NbWCN (space group Pmma), -3% biaxial strain in the (001) plane by PET-OMAD-S (machine-learned potential) -> mean atomic volume 10 Å³ per atom
TaNbW2S4Se4 (space group P-6m2), +1.6% biaxial strain in the (0001) plane by PBE+D3(BJ) -> DOS within ~0.4 eV of E_F 0.413 states/eV per atom, strain energy per atom 7.205 meV atom⁻¹, average of the two in-plane principal stresses (tension taken as positive) 3.707 GPa
B1 tantalum carbide, at 2.5 GPa by PET-OMAD-S (machine-learned potential) (remark: without LO-TO splitting) -> highest phonon wavenumber at q = 0 (without LO–TO splitting) 572 1/cm
CdZnO2 (space group P3m1) by PET-OMat-S (machine-learned potential) -> mean atomic volume 15 Å³ per atom
Y3InN4 (space group R-3m), +2.4% biaxial strain in the (0001) plane, other dimensions held by GGA-PBE -> strain energy per atom 19.43 meV atom⁻¹, average of the two in-plane principal stresses (tension taken as positive) 8.601 GPa
CuCdScO3 (space group P3m1), at 8 GPa by GGA-PBEsol -> mean atomic volume 11 Å³ per atom
CoPt2NiSi4 (space group Pm), +0.5% biaxial strain in the (001) plane by GGA-PBEsol -> mean atomic volume 13 Å³ per atom
Mo3ReS8 (space group Imm2), +1.5% uniaxial strain along [100], other dimensions held by PBE+D3(BJ) -> DOS within ~0.4 eV of E_F 0.257 states/eV per atom, strain energy per atom 1.962 meV atom⁻¹, stress along the uniaxial loading direction (positive for tension) 2.524 GPa
CoCuAl2 (space group Fm-3m) by PET-OMat-S (machine-learned potential) (remark: without LO-TO splitting) -> highest phonon wavenumber at q = 0 (without LO–TO splitting) 312 1/cm
nickel (space group Im-3m) by GGA-PBEsol -> mean atomic volume 10 Å³ per atom [experimental value: Ni (Fm-3m): volume 10.94 Å³/atom (293 K, diffraction)]
Ga3PAsSb (space group Imm2), +2.4% uniaxial strain along [001], other dimensions held by GGA-PBEsol (remark: doubtful: the gap is so narrow that the bands may be crossed or inverted) -> theoretical E_g (direct) 0.083 eV
TiPdZn2 (space group Fm-3m), +1.6% uniaxial strain along [110] by AM05 -> DOS within ~0.2 eV of E_F 0.493 states/eV per atom, average v_F 3.147 10⁵ m/s, strain energy per atom 1.581 meV atom⁻¹, stress along the uniaxial loading direction (positive for tension) 2.456 GPa
NaCl-type aluminum arsenide by LDA -> DOS within ~0.2 eV of E_F 0.406 states/eV per atom, average v_F 7.494 10⁵ m/s
LiAgC12 (space group P6/mmm) by GGA-PBE (remark: without LO-TO splitting) -> highest phonon wavenumber at q = 0 (without LO–TO splitting) 1441 1/cm
Ge5S3Te2 (space group I4/mmm) by SevenNet-0 (machine-learned potential) -> lowest q = 0 optical phonon frequency ν_opt (minus sign if imaginary) -202.6 1/cm
Sn2CGe (space group P3m1), -1% uniaxial strain along [0001] by GGA-PBE -> lattice parameter a 3.962 Å, unit-cell edge length c 6.645 Å, density 5.918 g/cc, average nearest-neighbor distance 2.344 Å, shortest bond length from Ge to its first coordination sphere 2.565 Å, distance from Ge to its farthest first-shell neighbor 2.668 Å